{"formula": "KP3Si2", "sg": "#15", "xc": "HSE06+D3", "volume [Å³/atom]": 21, "expt.": "volume = 22.44 Å³/atom (296 K, diffraction)"}
{"formula": "pyrite-type RuS2", "sg": "Pa-3", "case": "on the r2SCAN structure", "xc": "DD-r2SCANH with spin-orbit coupling", "calculated band gap [eV]": 1.3, "expt.": "band gap = 1.3 eV (indirect)"}
{"formula": "scheelite-type F4GdLi", "xc": "HSE06+D3", "lattice constant a [Å]": 5.172, "lattice constant c [Å]": 10.926}
{"formula": "skutterudite LaP12Ru4", "xc": "BEEF-vdW", "isotropic shear modulus [GPa]": 98.9, "isotropic Young's modulus [GPa]": 245, "isotropic Poisson's ratio": 0.238, "elastic constant C11 [GPa]": 282, "elastic constant C12 [GPa]": 92.5, "elastic constant C13 [GPa]": 92.5}
{"formula": "cubic BaO3Zr", "sg": "#221", "xc": "revPBE+D3", "remark": "the highest polar mode's", "TO phonon at Γ [cm⁻¹]": 491}
{"formula": "Br2Co", "sg": "#164", "xc": "r2SCAN, Reuss's bound, as under hydrostatic pressure", "bulk modulus [GPa]": 16, "expt.": "bulk modulus = 24.9 GPa"}
{"formula": "Au2Ho", "sg": "#139", "xc": "PET-OMat (a learned potential that was trained on PBE), at its own relaxed structure and not DFT's", "volume [Å³/atom]": 21, "expt.": "volume = 20.15 Å³/atom (diffraction)"}
{"formula": "InNaTe2", "sg": "#140", "xc": "vdW-DF2", "lattice constant a [Å]": 8.659, "lattice constant c [Å]": 7.529, "expt.": "a = 8.33 Å"}
{"formula": "rutile O2Sn", "xc": "optB88-vdW", "bulk modulus [GPa]": 181, "expt.": "bulk modulus = 203 GPa (polycrystal, 293 K, adiabatic)"}
{"formula": "claudetite I (As2O3)", "xc": "revPBE+D3", "formation energy [eV/atom]": -1.1, "expt.": "formation enthalpy = -312.8 kcal/mol for As4O6 (monoclinic, 298 K)"}
{"formula": "rock-salt BaO", "sg": "Fm-3m", "xc": "RPBE", "bulk modulus [GPa]": 62, "expt.": "bulk modulus = 72 GPa (rock salt, 280 K, adiabatic, Hill average of single-crystal constants, ultrasonic pulse)"}
{"formula": "post-perovskite CaO3Pt", "xc": "rev-vdW-DF2", "isotropic shear modulus [GPa]": 74.6, "isotropic Young's modulus [GPa]": 193, "isotropic Poisson's ratio": 0.297, "elastic constant C11 [GPa]": 345, "elastic constant C12 [GPa]": 95.4, "elastic constant C13 [GPa]": 65.2}
{"formula": "CaV2O6", "sg": "C2/m", "case": "on the r2SCAN structure", "xc": "PBE0", "remark": "it relaxed far from the starting structure", "calculated least direct gap [eV]": 5.30}
{"formula": "half-Heusler HfPtSn", "xc": "r2SCAN", "calculated least direct gap [eV]": 2.19}
{"formula": "matlockite-type ClLaO", "xc": "HSE06+D3", "lattice constant a [Å]": 4.068, "lattice constant c [Å]": 6.807, "expt.": "a = 4.119, c = 6.883 Å"}
{"formula": "O2Ru", "sg": "#205", "xc": "revPBE+D3", "isotropic shear modulus [GPa]": 153, "isotropic Young's modulus [GPa]": 389, "isotropic Poisson's ratio": 0.274, "elastic constant C11 [GPa]": 469, "elastic constant C12 [GPa]": 195, "elastic constant C13 [GPa]": 195}
{"formula": "B2Nd3Ni13", "sg": "#191", "xc": "PBE+D3", "remark": "in its own antiferromagnetic order; 4f moments left out", "magnetic moment [μB/atom]": 0.0, "expt.": "B2Nd3Ni13 (phase not stated): saturation moment per atom = 0.381 μB (4.2 K, at 9 T)"}
{"formula": "Ba3O15Sr2Ti5", "sg": "#12", "xc": "r2SCANh", "calculated least direct gap [eV]": 3.16, "expt.": "Ba0.6Sr0.4TiO3 (alloy, Pm-3m): smallest direct gap = 3.55 eV (film, optical transmission)"}
{"formula": "iseite (Mn2Mo3O8)", "xc": "optB86b-vdW", "magnetic moment [μB/atom]": 0.0}
{"formula": "bcc Rb", "xc": "MS2", "volume [Å³/atom]": 90, "expt.": "volume = 88.56 Å³/atom (90 K, diffraction)"}
{"formula": "orthorhombic Ag2CrO4", "xc": "r2SCAN", "lattice constant a [Å]": 10.025, "lattice constant b [Å]": 6.945, "lattice constant c [Å]": 5.507, "expt.": "a = 10.065, b = 7.013, c = 5.538 Å (powder X-ray diffraction, on the paper's own axes)"}
{"formula": "perovskite KCuF3", "sg": "I4/mcm", "xc": "revPBE", "volume [Å³/atom]": 16, "expt.": "volume = 13.48 Å³/atom (diffraction)"}
{"formula": "cubic ZrO2", "sg": "Fm-3m", "xc": "r2SCANh", "TO phonon at Γ [cm⁻¹]": 252, "expt.": "zone-centre TO phonon = 354 cm⁻¹ (fluorite)"}
{"formula": "GdRh", "sg": "Pm-3m", "xc": "optB86b-vdW", "volume [Å³/atom]": 20, "expt.": "volume = 20.27 Å³/atom (diffraction)"}